r²SCAN gives ZrPaSrNaO6 [R3] a net magnetization of 0.00 μB per atom. r²SCAN predicts that a neutral Mg-site vacancy in Mg-Pt-Cu compound MgPt2Cu [P4/mmm] (Mg-rich) has a formation energy of 3.27 eV. r²SCAN predicts that the (20-21) face of vanadium gallium carbide (V2GaC) [P63/mmc] has an E_surf of 2.24 J/m2. HSE gives barium yttrium scandium oxide (BaYScO4) [Pnma] a calculated min. direct gap of 4.66 eV and a calculated E_g (with SOC) of 4.65 eV. HSE predicts that indium tantalum oxide (In3TaO7) [C2221] has a calculated electronic band gap of 2.77 eV. GGA-PBEsol gives tantalum niobium silicide (Ta3NbSi2) [Cmmm] a calculated density of 12.08 g/cm3, a ΔE vs. competing phases of 12 meV atom⁻¹ and a D(E_F) of 0.54 per eV per atom. HSE gives Ba3PN [Pnma] a calculated min. direct gap of 0.95 eV and a calculated E_g (with SOC) of 0.95 eV. r²SCAN gives MgSi2B12 [C2/m] a volume of 9.4 Å^3/atom. As measured, MgSi2B12 (Pnma) has a volume of 9.35 Å³/atom (diffraction). GGA-PBEsol gives the (131) face of vanadium cobalt boride (VCoB3) [Cmcm] (no spin) an E_surf of 2.71 J/m2. r2SCAN+rVV10 gives MgPd2Te6 [R-3] an exfoliation energy per unit area of 32.7 meV/Å² and an exfoliation energy excluding the vdW contribution of 17.1 meV/Å². r²SCAN predicts that Ge4Si4B9As8N9 [P3m1] has a volume of 17.3 Å^3/atom. r2SCAN+rVV10 gives the (10-14) face of sodium niobium telluride (NaNbTe2) [P63/mmc] an E_surf of 0.65 J/m2. r2SCAN+rVV10 gives the Sr-Mg-Ir compound SrMgIr [P4/nmm] a volume of 23.0 Å^3/atom. r²SCAN predicts that strontium niobium oxide (Sr3Nb4O12) [Pnma] has a compression modulus of 137 GPa. a hydrogen-like model (on r2SCAN's band mass) predicts that Te substituting for I in Ca2SrSbI3 [P4/mmm] (remark: a hydrogen-like estimate) has an acceptor transition level relative to the valence band maximum of 0.04 eV and a deepest defect transition level, from the nearer of the VBM and CBM of 0.04 eV. r2SCAN+rVV10 gives Cs2TcO3F3 [Cmc21] a hole polaron level above the VBM of 2.76 eV and a hole self-trapping energy of 1.03 eV.